| formula | symmetry | system | measured | method | remark | result |
|---|---|---|---|---|---|---|
| Ca2ScPt7P3 | I-4m2 | - | - | DFT-r2SCAN | - | cell volume per atom 17.0 Å³/atom |
| GeSi$_7$C$_8$ | P3m1 | - | - | DFT-HSE06 | - | calculated VBM–CBM gap 3.18 eV |
| TiNb$_2$S$_6$ | P$\bar{3}$m1 | - | - | linear response in PBEsol | - | electron-phonon mass enhancement parameter λ 1.01 |
| LiTiIrSn | F$\bar{4}$3m | - | - | r²SCAN+rVV10 | - | elastic shear modulus 77 GPa; Young's modulus of elasticity 198 GPa |
| Mg$_6$As$_3$P | Ia$\bar{3}$ | - | - | phonons at Γ and the response to a field (r²SCAN+rVV10) | - | ε$_s$ (AMSET input) 11.4; effective PO phonon energy ħω_PO 40 meV |
| thortveitite-type In2Ge2O7 | C2/m | - | - | DFT-HSE06 | - | net magnetic moment μ 0.00 Bohr magnetons per atom |
| ZnSiSb$_2$ | I$\bar{4}$2d | carriers: holes | - | PBEsol, with the gap widened to HSE06's | - | ion-clamped dielectric constant (E$_g$ increased to the HSE06 value) 14.1; static permittivity ε$_s$ (HSE06-corrected band gap) 14.8 |
| silver antimony telluride | P$\bar{4}$2$_1$m | - | - | DFT-HSE06 | - | calculated direct band gap 0.35 eV |
| Ti$_3$Po$_2$O$_{10}$ | C2/c | - | - | DFT-r2SCAN | - | density 6.72 g/cc; energy relative to competing phases 7 meV/atom; atomisation energy per atom 5.54 eV/atom |
| MoTe2 | P21/m | - | bulk modulus 24 GPa (1T' monoclinic, high-pressure XRD equation of state) | r²SCAN+rVV10 | - | bulk modulus K 40 GPa |
| Os2O3Br4 | Pmmm | spin-orbit: if heavy | - | Ziman's formula (on r²SCAN's electron-phonon coupling, with PBEsol's spin-orbit correction) | - | (1/ρ)(dρ/dT) of the phonon-limited resistivity at room temperature in r2SCAN with any SOC correction 0.422 % per K |
| RuPtAl$_2$ | P4/mmm | - | - | the bands' velocities (r²SCAN, with PBEsol's spin-orbit correction) | - | Drude plasma frequency calculated with r2SCAN 5.00 eV |
| CrMoO$_6$ | P2$_1$/c | - | - | DFT-HSE06 | - | calculated direct band gap 3.30 eV; calculated band gap in the presence of spin-orbit coupling 3.30 eV |
| CdCrTe2 | I-42d | (102) surface | - | DFT-r2SCAN | - | work function φ 4.95 eV |
| ReRu$_2$Al$_3$Ge$_2$ | P$\bar{4}$n2 | - | - | DFT-r2SCAN | the magnetic order is undecided | maximum on-site magnetic moment 0.29 μ_B; net magnetization 0.08 T; abs((N_↑ − N_↓)/(N_↑ + N_↓)) at E$_F$ 18 %; energy gain of the FM state over the most stable alternative spin configuration 0.0 meV per magnetic atom |
| Ta7W | Im-3m | - | - | DFT-r2SCAN | - | cell volume per atom 17.7 Å³/atom |